tetragonal barium hafnium zirconium oxide Ba2HfZrO6 (space group #123), Ba-site Sr (SrBa), sublattice concentration 1/8
functional: DFT-PBE
computed widest gap near the Fermi level: 3.313 eV
computed gap between filled and empty levels: 3.313 eV

monoclinic ordered Ge1.5Si1.5N4 (space group #6), neutral Si vacancy (VSi) (site 2 of 3), simulation box of 28 atoms
functional: DFT-r2SCAN
computed widest gap near the Fermi level: 1.955 eV
computed gap between filled and empty levels: 0.000 eV

trirutile magnesium tantalate, Ta-site Zr (ZrTa), 25% Zr doping
functional: DFT-r2SCAN
computed widest gap near the Fermi level: 3.795 eV
computed gap between filled and empty levels: 0.000 eV
experiment: MgTa2O6 (P42/mnm): optical gap = 4.28 eV (at an unstated temperature, from the absorption edge in transmission, on a single crystal)

orthorhombic BC2N (space group #25), neutral C vacancy (VC) (next to 2 B and 2 C), simulation box of 32 atoms
functional: DFT-r2SCAN
computed widest gap near the Fermi level: 0.547 eV
computed gap between filled and empty levels: 0.000 eV
experiment: undoped BC2N (phase not stated): band gap = 2.0 eV